First-principles data

Lu [P63/mmc], -1.5% uniaxial strain along [11-20] | r²SCAN | mean density of states in a window of roughly ±0.2 eV centred on EF 1.650 states/eV per atom | mean Fermi speed 3.030 10⁵ m/s | strain energy per atom 1.799 meV/atom | uniaxial stress (+ tensile, − compressive) -1.280 GPa
hexagonal TiMoCo6 [P-6m2], -3% biaxial strain parallel to (0001), zero out-of-plane strain | EAM (force field) | strain energy per atom 27.99 meV/atom | ⟨σ∥⟩ (tension positive) -13.19 GPa
triclinic C16H8N2 [P-1], under an applied pressure of 1 GPa | rVV10 | volume per atom 9.5 Å³ per atom; vs measured: C16H8N2 (P-1) at ambient pressure: volume = 10.40 Å³/atom (293 K, diffraction)
triclinic La4Ni3PtO10 [P-1], -3% biaxial strain parallel to (001), zero out-of-plane strain | r²SCAN | magnetization M 0.22 μB per atom
CaMnSb2 [P4/nmm], +1.5% biaxial strain in the (001) plane | AM05 | max. atomic spin moment ms 3.961 Bohr magnetons
trigonal AgNa2Cl3 [P-3m1] | r²SCAN | volume per atom 21.8 Å³ per atom
tetragonal Ir5CuAl4 [P4/mmm], -0.5% equibiaxial strain in (001) | rMS-RPBEl | mean density of states in a window of roughly ±0.2 eV centred on EF 0.285 states/eV per atom
trigonal ordered Zn0.5Cd0.5Se0.5Te0.5 [P3m1] | mTASK | calculated minimum direct band gap 2.244 eV
hexagonal V2MoSe6 [P-6m2] | r²SCAN+rVV10 | magnetization M 0.22 μB per atom
SrTl2As2 [R-3m] | r²SCAN | mean density of states in a window of roughly ±0.2 eV centred on EF 0.051 states/eV per atom
orthorhombic AgCuPdSn [Pmmm] | r²SCAN | formation enthalpy -0.12 eV/atom
WSSe [P-6m2], +0.5% biaxial strain in the (0001) plane | GFN1-xTB (tight binding) (remark: doubtful: it relaxed to a cell whose proportions differ from the given one's by over 8%) | volume per atom 18.0 Å³ per atom
hexagonal Ca3Ag3As2Sb [P-62m] | GGA-PBEsol | softest optical mode frequency at q = 0 (negative if unstable) 64.39 cm^-1
C8H6Se2 [P21/c] | TPSSh | calculated energy band gap 3.00 eV
HfZrVTe6 [R3] | rev-vdW-DF2 | mean density of states in a window of roughly ±0.2 eV centred on EF 0.515 states/eV per atom | electron spin polarization in an energy window around EF 62.06 % | max. atomic spin moment ms 1.572 Bohr magnetons
Au4In3Sb3 [P3m1], +2% biaxial strain in the (0001) plane | OFR2 | calculated energy band gap 0.00 eV